DFT results

TiYNO$_{2}$ (space group I2$_{1}$2$_{1}$2$_{1}$, orthorhombic) by HSE => a-axis lattice constant 5.436 Å, unit-cell edge length b 5.473 Å, unit cell dimension c 7.639 Å, mass density 5.342 g/cm3, ⟨d$_{NN}$⟩ 2.024 Å
ZnN6 (space group P21/c), -1.5% uniaxial strain along [010] by r²SCAN+D3(BJ) => a-axis lattice constant 3.445 Å, unit-cell edge length b 15.86 Å, unit cell dimension c 7.380 Å, mass density 2.647 g/cm3, ⟨d$_{NN}$⟩ 1.278 Å, minimum first-shell distance around Zn 1.977 Å; vs experiment: ZnN6 (P21/c): a = 3.459, b = 16.261 Å (experimental cell quoted from ICSD 430428, on the paper's own axes)
Cu$_{3}$ScY$_{2}$O$_{6}$ (space group C2/m, monoclinic) by r²SCAN => a-axis lattice constant 5.933 Å, unit-cell edge length b 10.28 Å, unit cell dimension c 6.005 Å, mass density 4.893 g/cm3, ⟨d$_{NN}$⟩ 1.916 Å, lattice parameter β (conventional cell) 109.2 °
BiSeBr (space group P6$_{3}$mc, hexagonal), +0.75% equibiaxial strain in (0001) by HSE06+D3 => a-axis lattice constant 4.165 Å, unit cell dimension c 13.03 Å, mass density 6.242 g/cm3, ⟨d$_{NN}$⟩ 2.910 Å, minimum first-shell distance around Bi 2.836 Å, maximum first-shell Bi–neighbour separation r$_{max}$ 3.059 Å; vs experiment: unstrained BiSeBr (Pnma): density = 6.94 g/cm³ (298 K, X-ray)
RhLiNa$_{2}$H$_{6}$ (space group P-3m1, trigonal) by r²SCAN => a-axis lattice constant 5.184 Å, unit cell dimension c 4.948 Å, mass density 2.334 g/cm3, ⟨d$_{NN}$⟩ 1.839 Å, mean bond length at the Na site for 9-fold coordination 2.535 Å
Mo$_{5}$Lu (space group P4/mmm, tetragonal) by r²SCAN => a-axis lattice constant 3.180 Å, unit cell dimension c 10.06 Å, mass density 10.68 g/cm3, ⟨d$_{NN}$⟩ 2.747 Å, minimum first-shell distance around Mo 2.684 Å, maximum first-shell Mo–neighbour separation r$_{max}$ 3.180 Å
AlBP$_{2}$ (space group R3m, rhombohedral), +2% [0001] uniaxial strain by r²SCAN => a-axis lattice constant 3.513 Å, unit cell dimension c 18.18 Å, mass density 2.557 g/cm3, ⟨d$_{NN}$⟩ 2.096 Å, minimum first-shell distance around Al 2.269 Å, maximum first-shell Al–neighbour separation r$_{max}$ 2.410 Å
NiPtSi$_{2}$ (space group P4mm, tetragonal) by r²SCAN => a-axis lattice constant 3.287 Å, unit cell dimension c 4.831 Å, mass density 9.860 g/cm3, ⟨d$_{NN}$⟩ 2.345 Å
Ba2Cu2STeSe (space group Cm, #8) by HSE => a-axis lattice constant 12.66 Å, unit-cell edge length b 4.296 Å, unit cell dimension c 7.936 Å, mass density 5.765 g/cm3, ⟨d$_{NN}$⟩ 2.634 Å, lattice parameter β (conventional cell) 121.3 °
TaKO$_{3}$ (space group Pm-3m, cubic) by r²SCAN => a-axis lattice constant 3.990 Å, mass density 7.006 g/cm3, ⟨d$_{NN}$⟩ 2.160 Å; vs experiment: a = 3.99 Å (cubic perovskite, 298 K), density = 6.97 g/cm³ (perovskite)
Rb2Cd2F4BrCl (space group I4mm), at 1 GPa by GGA-PBEsol => a-axis lattice constant 5.961 Å, unit cell dimension c 12.69 Å, mass density 4.324 g/cm3, ⟨d$_{NN}$⟩ 2.380 Å, minimum first-shell distance around F 2.214 Å, maximum first-shell F–neighbour separation r$_{max}$ 2.220 Å
Ga$_{2}$SbS$_{4}$ (space group I4/m, tetragonal) by r²SCAN => a-axis lattice constant 7.410 Å, unit cell dimension c 6.092 Å, mass density 3.867 g/cm3, ⟨d$_{NN}$⟩ 2.363 Å